First-principles data

LuScSe2 [P-3m1] | DFT-r2SCAN | mean atomic volume 21.4 Å^3/atom
NbW2Mo8 [C2/m], -2.4% biaxial strain in the (010) plane | DFT-HSE06 | electronic density of states near the Fermi level (within about 0.4 eV) 0.400 states/eV per atom | energy relative to the unstrained structure 34.93 meV atom⁻¹ | mean in-plane stress (negative in compression) -15.35 GPa
tetragonal scheelite bismuth vanadate, -1% uniaxial strain along [001] | DFT-r2SCAN | mean atomic volume 12.7 Å^3/atom [expt.: unstrained BiVO4 (Pbcn): volume = 13.46 Å³/atom (diffraction)]
nitrogen (N) [#2], +1.5% uniaxial strain along [010] | rev-vdW-DF2 | unit cell dimension a 3.920 Å | unit-cell parameter b 4.006 Å | unit-cell parameter c 5.219 Å | ρ 1.135 g/cc | average nearest-neighbor distance 1.111 Å | shortest N–neighbor distance in the first coordination shell 1.111 Å [expt.: unstrained N2 (solid, Pa-3): density = 1.026 g/cm³ (solid at low temperature)]
Pb3 S1 Te2 [#71] | DFT-PBEsol | lowest q = 0 optical phonon frequency ν_opt (minus sign if imaginary) -72.10 cm⁻¹
Cl1 I1 Sr1 [#12], on the lattice of CaClI | HSE06+D3(BJ) | calculated minimum direct energy gap 5.044 eV
BaHgSb2 [P4/nmm] | MACE-MPA-0 (machine-learned potential) (remark: doubtful: it relaxed to a cell whose proportions differ from the given one's by over 8%) | mean atomic volume 32.7 Å^3/atom
As1 Bi3 Ga4 [#215] | DFT-HSE06 (remark: doubtful: it includes the strain energy of another functional's geometry) | ΔE_f -0.11 eV per atom
Mo1 Se8 Ta2 W1 [#187], +0.8% uniaxial strain along [11-20] | r2SCAN+D3(BJ) | unit-cell parameter c 25.89 Å | ρ 8.221 g/cc | average nearest-neighbor distance 2.558 Å | shortest Ta–neighbor distance in the first coordination shell 2.574 Å | distance from Ta to its farthest first-shell neighbor 2.582 Å | average Poisson strain -0.159 %
C₃₀H₃₆Br₂N₂O₄ [#2], at 1.5 GPa | vdW-DF2 | electron effective mass 3.23 m0
Au1 Sb1 Sn1 [#198] | PET-MAD-S 1.6 (machine-learned potential) | modulus of rigidity (Hill average) 25.93 GPa | VRH Young's modulus 70.66 GPa | elastic modulus C11 123.3 GPa | elastic modulus C12 66.97 GPa | elastic modulus C44 24.52 GPa | Poisson's ratio (Voigt–Reuss–Hill average) 0.363
As2 Cd1 K4 [#166] | DFT-PBEsol | calculated band-gap energy 0.65 eV
Cs1 Dy1 Se2 [#166] | MACE-MPA-0 (machine-learned potential) | elastic modulus C44 20.65 GPa | Poisson's ratio (Voigt–Reuss–Hill average) 0.238 | longitudinal wave velocity of the polycrystalline aggregate 3.340 km/s | transverse elastic wave velocity in the polycrystal 1.959 km/s | Debye temperature from elastic constants 201.1 K
F4 Ge1 In2 [#139] | r2SCAN+rVV10 | photon energy at which the absorption coefficient reaches 10 μm⁻¹ 1.962 eV | reflectance at 589 nm 44.25 % | index of refraction n for 589 nm light 4.529 | optical extinction coefficient at a wavelength of 589 nm 1.388 | index of refraction n for 193 nm light 1.457 | optical extinction coefficient at a wavelength of 193 nm 0.961
Ba1 Ge2 Ru2 [#70], -1.5% biaxial strain in the (010) plane | PET-OMAD-S (machine-learned potential) | energy relative to the unstrained structure 5.236 meV atom⁻¹ | mean in-plane stress (negative in compression) -2.768 GPa
Nb2TaIrO8 [Imm2] | PET-OMat-S (machine-learned potential) | mean atomic volume 12.0 Å^3/atom